Crystal, Symmetry, Case, Method, Remark, Result, measured
Y2Os3Pt, P63/mmc, no spin, DFT (PBE), -, formation enthalpy -0.48 eV per atom, -
KNiO2, Pmmn, -, r2SCAN+rVV10, -, net magnetization 0.00 μB per atom, -
ZrSeS, Pnma, -, r2SCAN+D3, -, formation enthalpy -1.68 eV per atom, -
Ag2Ta4O11, C2, -, hybrid DFT (HSE06), -, calculated VBM–CBM gap 3.78 eV, Ag2Ta4O11 (R-3c): band gap 3.9 eV (powder)
Bi2CuO2I3, P21/m, -, hybrid DFT (HSE06), -, calculated direct band gap 0.35 eV, -
CrTi2O6, C2/m, -, r2SCAN+U+rVV10, -, atomic volume 10.5 Å^3/atom, -
Ba4CeMn3O12, R-3m, -, r2SCAN+U, -, formation enthalpy -2.80 eV per atom, -
Tm5Ag12In3, R-3m, no spin, DFT (PBE), -, formation enthalpy -0.31 eV per atom, -
CrB-type VB, Cmcm, -, DFT (r2SCAN), -, atomic volume 9.0 Å^3/atom, volume 9.43 Å³/atom (diffraction)
Rb3AlO3, C2/m, -, r2SCAN+rVV10, -, calculated VBM–CBM gap 3.44 eV, -
Li2MgHfO4, P2/m, -, DFT (r2SCAN), -, calculated density 5.85 g/cm^3; signed distance to the hull of all other phases (positive above) 63 meV atom⁻¹; atomisation energy per atom 5.76 eV per atom, -
ScMgPdCu, P4/nmm, -, DFT (r2SCAN), -, atomic volume 16.6 Å^3/atom, -
MnSeO3, R3c, -, r2SCAN+U, -, net magnetization 0.00 μB per atom, -
Rb2ZrI6, P-3m1, -, r2SCAN+rVV10, -, atomic volume 41.7 Å^3/atom, -
SrGaSnH, P3m1, -, DFT (PBE), -, formation enthalpy -0.45 eV per atom, -
ideal β-cristobalite BeF2, -, -, hybrid DFT (HSE06), -, net magnetization 0.00 μB per atom, -
RbNa2NbO4, I-42m, -, DFT (r2SCAN), -, calculated density 3.57 g/cm^3; signed distance to the hull of all other phases (positive above) 20 meV atom⁻¹; atomisation energy per atom 4.98 eV per atom, -
SrZnSbH, Cm, -, hybrid DFT (HSE06), -, calculated direct band gap 2.19 eV; calculated density 5.31 g/cm^3; signed distance to the hull of all other phases (positive above) 15 meV atom⁻¹, -
ErIr3B, Pm-3m, -, DFT (PBE), 4f moments left out, net magnetization 0.00 μB per atom, -
CaLu4Au5, Cmcm, -, DFT (r2SCAN), -, calculated density 12.59 g/cm^3; signed distance to the hull of all other phases (positive above) 12 meV atom⁻¹; atomisation energy per atom 4.56 eV per atom; electronic density of states at the Fermi level N(EF) 0.67 per eV per atom, -
LaAg2, P6/mmm, -, DFT (r2SCAN), -, bulk modulus 59 GPa, -
alpha-quartz-type GaAsO4, P3121, -, hybrid DFT (HSE06), -, calculated direct band gap 5.49 eV, -
GeP, Fm-3m, -, r2SCAN+D4, -, net magnetization 0.00 μB per atom, -
CaInAlP2, P63mc, -, DFT (r2SCAN), -, formation enthalpy -0.83 eV per atom, -